Computed values

With r2SCAN+D3(BJ), we obtain for Mo2SSe2Te (P2_1/m) ((001)-plane biaxial strain: +1.2%) a cell volume per atom of 21.9 Å³ per atom.
With GGA-PBEsol, we obtain for ditantalum pentoxide (Cmmm) a relative total energy (Cm phase taken as zero) of -29.27 meV per atom.
With GGA-PBEsol, we obtain for ordered Mg0.5Cd0.5S (P3m1) a bulk modulus B_0 of 59 GPa.
With AM05, we obtain for a sheet of indium(II) telluride (uniaxial ΔL/L_0 = +1% along the in-plane direction orthogonal to a shortest lattice vector) a theoretical electronic band gap of 1.42 eV.
With GGA-PBE, we obtain for CuAlO2 (P3m1) (at 4 GPa) a cell volume per atom of 11.0 Å³ per atom. In experiments on CuAlO2 (R-3m) at ambient pressure, the volume is 10.04 Å³/atom (diffraction).
With GGA-PBE, we obtain for BiAlO3 (C2/m) a harmonic average of the effective mass of holes over crystal directions of 0.828 m_e.
With GGA-PBEsol, we obtain for PtWSi (P-62m) (at a pressure of 3 GPa) a theoretical electronic band gap of 0.00 eV.
Calculations on wurtzite aluminium antimonide with PBE0 yield a theoretical electronic band gap of 2.26 eV. When AlSb (phase not stated) is measured, the band gap is 1.6 eV (indirect, conduction minimum near X).
With MACE-MPA-0 (machine-learned potential), we obtain for SrCaNi5Zn5 (Cmm2) a cell volume per atom of 16.0 Å³ per atom.
Calculations on Nb4CN3 (Pmm2) (at 9 GPa) with PET-OMat-S (machine-learned potential) yield a cell volume per atom of 10.9 Å³ per atom.
With r2SCAN+D3(BJ), we obtain for β-tetrabromogermane ((001)-plane biaxial strain: +3%) a strain energy E_s of 2.159 meV per atom and an average in-plane stress (σ_xx + σ_yy)/2 (tensile > 0) of 0.351 GPa.
With GGA-PBE, we obtain for CsPbClI2 (Pmmm) a crystallographic density D_x of 4.587 g/cc, an average nearest-neighbor distance of 3.282 angstrom, a lattice parameter a of 4.700 angstrom, a lattice parameter b of 5.647 angstrom, a lattice parameter c of 8.584 angstrom and a mean Pb-site bond distance (CN = 2) of 2.824 angstrom.
With rev-vdW-DF2, we obtain for NbCuCoAg (Pmmm) (remark: doubtful: it includes the strain energy of another functional's geometry) an E_f of 0.23 eV atom⁻¹.
Calculations on ordered In0.5Ga0.5N (P3m1) ((0001)-plane biaxial strain: -0.75%) with r²SCAN yield a cell volume per atom of 13.4 Å³ per atom.
Calculations on beta-HgS (F-43m) with GGA-PBEsol yield an isotropic aggregate V_P of 3.273 km s⁻¹, a transverse elastic wave velocity in the polycrystal of 1.442 km s⁻¹ and a θ_D from elastic constants of 164.7 K. Measurements on HgS (cinnabar, P3121) find a longitudinal speed of sound of 2.4 km/s and a transverse speed of sound of 1.27 km/s. Measurements on HgS (phase not stated) find a Debye temperature of 152 K (calorimetric, extrapolated to 0 K).
Calculations on B1 lithium chloride ((111)-plane biaxial strain: +1%) with LDA yield a mean electronic dielectric constant ε_∞ of 3.167, a n_avg (long-wavelength limit, mean over directions) of 1.780 and a birefringence Δn (n_e − n_o) of -0.003. When unstrained LiCl (Fm-3m) is measured, the electronic permittivity is 2.78 and the refractive index is 1.662 (at 589 nm, 298 K).
Calculations on WReO6 (P4/mmm) (+0.75% biaxial strain in the (001) plane) with SevenNet-0 (machine-learned potential) yield a strain energy E_s of 3.074 meV per atom and an average in-plane stress (σ_xx + σ_yy)/2 (tensile > 0) of 4.615 GPa.
Calculations on A15 V3As ((110)-plane biaxial strain: +1.5%) with r²SCAN yield a cell volume per atom of 13.3 Å³ per atom.
Calculations on CsKO (F-43m) ((111)-plane biaxial strain: +0.8%) with LDA yield a lowest Γ-point phonon frequency excluding acoustic modes (imaginary reported as negative) of 131.1 cm⁻¹ and a mean electronic dielectric constant ε_∞ of 4.070.
Calculations on H2MnFeO4 (Pmc2_1) (at a pressure of 2 GPa) with r²SCAN yield a lattice parameter a of 3.034 angstrom, a lattice parameter b of 4.505 angstrom, a lattice parameter c of 9.718 angstrom, a crystallographic density D_x of 4.420 g/cc, an average nearest-neighbor distance of 1.387 angstrom and a minimum first-shell coordination distance d_min of O of 0.993 angstrom.
With PET-OMat-S (machine-learned potential), we obtain for SrCaTiMnO6 (Pmmm) ((001)-plane biaxial strain: +1.5%) a cell volume per atom of 11.8 Å³ per atom.
Calculations on HfZrTi2O8 (Cmm2) (under uniaxial strain of +0.5% in the [100] direction) with MS2 (remark: doubtful: the result may have an error that comes from the set-up or the analysis) yield an electron band mass of 1.31 m_e.
Calculations on PbCdGeS4 (I-4) with GLLB-SC yield a harmonic average of the effective mass of holes over crystal directions of 0.981 m_e.
Calculations on Co3NiCu2 (Cm) (under uniaxial strain of -2% in the [010] direction) with RPBE yield a magnetic moment per atom of 0.94 Bohr magnetons per atom.
Calculations on EuTe (Fm-3m) with MACE-MPA-0 (machine-learned potential) yield a cell volume per atom of 34.7 Å³ per atom. Experiment gives it a volume of 35.68 Å³/atom (diffraction).
With SevenNet-l3i5 (machine-learned potential), we obtain for hexagonal trisodium antimonide (P6_3/mmc) ((11-20)-plane biaxial strain: -1.2%) a lowest Γ-point phonon frequency excluding acoustic modes (imaginary reported as negative) of 38.63 cm⁻¹.
With LDA, we obtain for a sheet of ReSeTe an average DOS within approximately ±0.2 eV of the Fermi level of 0.794 states/eV per atom.
With PBE0, we obtain for ordered Hg0.5Zn0.5Se (P3m1) a theoretical direct band gap of 1.328 eV.
Calculations on Ba2ZrRuO6 (P4/mmm) with SevenNet-0 (machine-learned potential) yield a modulus of rigidity (Hill average) of 72.98 GPa, an isotropic Young's modulus in the Voigt–Reuss–Hill (VRH) scheme of 188.2 GPa, a ν_H of 0.290, an isotropic aggregate V_P of 6.180 km s⁻¹, a transverse elastic wave velocity in the polycrystal of 3.363 km s⁻¹ and a θ_D from elastic constants of 458.1 K.
Calculations on sphalerite (zinc monosulfide) with PET-MAD-S 1.6 (machine-learned potential) yield a cell volume per atom of 19.6 Å³ per atom. When it is measured, the volume is 20.51 Å³/atom (diffraction).
With GGA-PBE, we obtain for Na2Mn2AsP (P4mm) (remark: not the ground state) an average DOS within approximately ±0.2 eV of the Fermi level of 0.617 states/eV per atom, a spin polarization around the Fermi energy of -7.41 % and a maximum atom-resolved spin moment of 1.733 μB.
Calculations on CuBiCl4 (C2/m) with PET-OMat-S+D3(BJ) (machine-learned potential) (remark: without LO-TO splitting) yield an ω_max(Γ) of 242 cm⁻¹.